Calculated properties

MoSeTe (space group R3m) by rev-vdW-DF2 → elastic stiffness coefficient c13 14.84 GPa, elastic stiffness coefficient c33 42.68 GPa, elastic stiffness coefficient c44 16.81 GPa, ν (Hill average) 0.217
Rh₁₀SnPb (space group C2/m), +1% uniaxial strain along [100] by DFT (r2SCAN) → longest center-to-vertex distance in the Rh coordination polyhedron 2.822 angstrom, mean lateral strain ε_lat -0.355 %
BiInF₆ (space group R-3) by PET-MAD-S 1.6 (machine-learned potential) (remark: doubtful: it relaxed to a cell whose proportions differ from the given one's by over 8%) → E_f -2.67 eV per atom
RhAsS (space group Pmn2₁) by MACE-MPA-0+D3(BJ) (machine-learned potential) → average volume per atom 16.8 Å^3/atom
GaPO₂S₂ (space group P1) by DFT-PBEsol → E_f -1.25 eV per atom
TiRuSi (space group Pnma) by DFT-PBEsol → average volume per atom 14.2 Å^3/atom [measured: TiRuSi (Ima2): volume 14.16 Å³/atom (diffraction)]
CoNi₂Al₃ (space group P-3m1) by DFT (r2SCAN) → D(E) averaged from about 0.2 eV below to about 0.2 eV above E_F 0.644 states/eV per atom, Drude plasma energy ħω_p averaged over directions 5.666 eV, unscreened plasma energy in the basal plane 5.654 eV, ħω_p,c 5.689 eV, direction-averaged ρλ 7.877 10⁻¹⁶ Ω m², basal-plane ρλ 7.862 10⁻¹⁶ Ω m²
Ca₂CuNiGe₂ (space group P-4m2) by HISS → elastic stiffness coefficient c33 94.56 GPa, elastic stiffness coefficient c44 35.40 GPa, ν (Hill average) 0.237, aggregate compressional wave velocity V_P 4.857 km/s, transverse acoustic velocity v_T in polycrystalline form 2.851 km/s, Debye temperature from elastic constants 348.6 K